Cu3Ti (Fm-3m) by DFT-r2SCAN -> density 7.826 g/cm³, average nearest-neighbour interatomic distance 2.542 angstrom, a 5.872 angstrom, mean bond length between the Ti site and its 8 nearest neighbours 2.542 angstrom
TiMoPtNi (Pmmm) by DFT-r2SCAN -> density 11.76 g/cm³, average nearest-neighbour interatomic distance 2.667 angstrom, a 3.679 angstrom, b-axis lattice constant 3.862 angstrom, lattice parameter c 3.950 angstrom, mean bond length between the Ti site and its 12 nearest neighbours 2.710 angstrom
Pt1 Se1 Te1 (P3m1) by r2SCAN+rVV10 -> density 9.830 g/cm³, average nearest-neighbour interatomic distance 2.606 angstrom, a 3.906 angstrom, lattice parameter c 5.135 angstrom, mean bond length between the Pt site and its 6 nearest neighbours 2.616 angstrom
Br4 O4 Sc1 V3 (Fmm2) by r2SCAN+D3(BJ) -> density 4.353 g/cm³, average nearest-neighbour interatomic distance 2.157 angstrom, a 6.896 angstrom, b-axis lattice constant 7.593 angstrom, lattice parameter c 16.94 angstrom, average bond length from Sc to its 4 closest atoms 2.086 angstrom
C1 Ge1 (P42/mnm) by DFT-r2SCAN -> density 5.622 g/cm³, average nearest-neighbour interatomic distance 1.951 angstrom, a 5.572 angstrom, lattice parameter c 3.221 angstrom, shortest Ge–X distance (X any atom) 1.951 angstrom
Sr5MgN2Sb2 (I4/mmm) by DFT-r2SCAN -> density 4.696 g/cm³, average nearest-neighbour interatomic distance 2.657 angstrom, a 7.425 angstrom, lattice parameter c 9.416 angstrom, average bond length from Sr to its 2 closest atoms 2.622 angstrom, average bond length from Mg to its 2 closest atoms 2.137 angstrom
ordered In0.75Al0.25Sb (P3m1) by DFT-r2SCAN -> density 5.288 g/cm³, average nearest-neighbour interatomic distance 2.773 angstrom, a 4.553 angstrom, lattice parameter c 15.01 angstrom, mean bond length between the Sb site and its 4 nearest neighbours 2.798 angstrom
NaScSe2 (P-3m1) by DFT-r2SCAN -> density 4.043 g/cm³, average nearest-neighbour interatomic distance 2.795 angstrom, a 3.900 angstrom, lattice parameter c 7.042 angstrom, mean bond length between the Sc site and its 6 nearest neighbours 2.727 angstrom
Co3 Fe2 Mn1 Si6 (C2/m) by DFT-PBEsol -> density 6.847 g/cm³, average nearest-neighbour interatomic distance 2.366 angstrom, a 7.781 angstrom, b-axis lattice constant 5.471 angstrom, lattice parameter c 6.127 angstrom, lattice angle β of the conventional cell 107.8 deg
Cs1 I3 Sn1 (I4/mcm) by DFT-HSE06 -> density 4.383 g/cm³, average nearest-neighbour interatomic distance 3.317 angstrom, a 8.716 angstrom, lattice parameter c 12.61 angstrom, mean bond length between the I site and its 2 nearest neighbours 3.147 angstrom
NbVCo2Sb2 (P-4m2) by DFT-r2SCAN -> density 8.178 g/cm³, average nearest-neighbour interatomic distance 2.542 angstrom, a 4.169 angstrom, lattice parameter c 5.902 angstrom, mean bond length between the Nb site and its 4 nearest neighbours 2.517 angstrom
Cu1 Mg1 Zn1 Zr1 (F-43m) by DFT-r2SCAN -> density 6.095 g/cm³, average nearest-neighbour interatomic distance 2.786 angstrom, a 6.435 angstrom, mean bond length between the Zr site and its 8 nearest neighbours 2.786 angstrom
Ag1 K5 O2 S1 (P4/mmm) by DFT-PBEsol -> density 2.506 g/cm³, average nearest-neighbour interatomic distance 2.486 angstrom, a 5.181 angstrom, lattice parameter c 9.072 angstrom, mean bond length between the Ag site and its 2 nearest neighbours 1.994 angstrom
Cu4 Ge2 S3 Se5 Zn2 (P1) by DFT-HSE06 -> density 5.072 g/cm³, average nearest-neighbour interatomic distance 2.312 angstrom, a 6.386 angstrom, b-axis lattice constant 6.777 angstrom, lattice parameter c 7.725 angstrom, average bond length from Ge to its 4 closest atoms 2.329 angstrom
Re3 Ta1 Ti2 (P3m1) by DFT-r2SCAN -> density 15.00 g/cm³, average nearest-neighbour interatomic distance 2.687 angstrom, a 4.392 angstrom, lattice parameter c 5.536 angstrom, first-shell ⟨d⟩ at the Re site 2.793 angstrom
CoSn (P21/m) by DFT-r2SCAN -> density 9.306 g/cm³, average nearest-neighbour interatomic distance 2.497 angstrom, a 3.507 angstrom, b-axis lattice constant 3.854 angstrom, lattice parameter c 5.008 angstrom, lattice angle β of the conventional cell 110.5 deg
Ni5 V1 (F-43m) by DFT-r2SCAN -> density 8.630 g/cm³, average nearest-neighbour interatomic distance 2.399 angstrom, a 6.424 angstrom, mean bond length between the V site and its 16 nearest neighbours 2.693 angstrom
1T-NbTe2 (P-3m1) by rVV10 -> density 6.898 g/cm³, average nearest-neighbour interatomic distance 2.841 angstrom, a 3.739 angstrom, lattice parameter c 6.922 angstrom, mean bond length between the Nb site and its 6 nearest neighbours 2.841 angstrom [observed: NbTe2 (P-3m1): a = 3.66 Å (nanostructure); NbTe2 (hexagonal): density = 7.62 g/cm³]
ordered Sn0.5Ge0.5Te (P4/mmm) by DFT-r2SCAN -> density 6.291 g/cm³, average nearest-neighbour interatomic distance 3.086 angstrom, average bond length from Sn to its 6 closest atoms 3.089 angstrom, average bond length from Ge to its 6 closest atoms 3.089 angstrom
Ni6BiSb (Cmmm) by DFT-r2SCAN -> density 10.86 g/cm³, average nearest-neighbour interatomic distance 2.609 angstrom, a 5.326 angstrom, b-axis lattice constant 7.303 angstrom, lattice parameter c 5.369 angstrom, average bond length from Sb to its 12 closest atoms 2.627 angstrom
CuAgHgSnSe2Te2 (C2) by DFT-r2SCAN -> density 6.434 g/cm³, average nearest-neighbour interatomic distance 2.551 angstrom, a 8.746 angstrom, b-axis lattice constant 12.05 angstrom, lattice parameter c 6.191 angstrom, lattice angle β of the conventional cell 134.4 deg
B3 N4 Ti1 (Pm) by DFT-r2SCAN -> density 3.646 g/cm³, average nearest-neighbour interatomic distance 1.544 angstrom, a 4.396 angstrom, b-axis lattice constant 2.585 angstrom, lattice parameter c 5.464 angstrom, lattice angle β of the conventional cell 91.05 deg
NiPtAl2 (I-4m2) by DFT-r2SCAN -> density 9.674 g/cm³, average nearest-neighbour interatomic distance 2.557 angstrom, a 3.616 angstrom, lattice parameter c 8.081 angstrom, mean bond length between the Pt site and its 12 nearest neighbours 2.660 angstrom
Sr2In2Si2PN5 (P1) by DFT-r2SCAN -> density 4.887 g/cm³, average nearest-neighbour interatomic distance 1.972 angstrom, a 5.725 angstrom, b-axis lattice constant 5.960 angstrom, lattice parameter c 6.284 angstrom, first-shell ⟨d⟩ at the In site 2.174 angstrom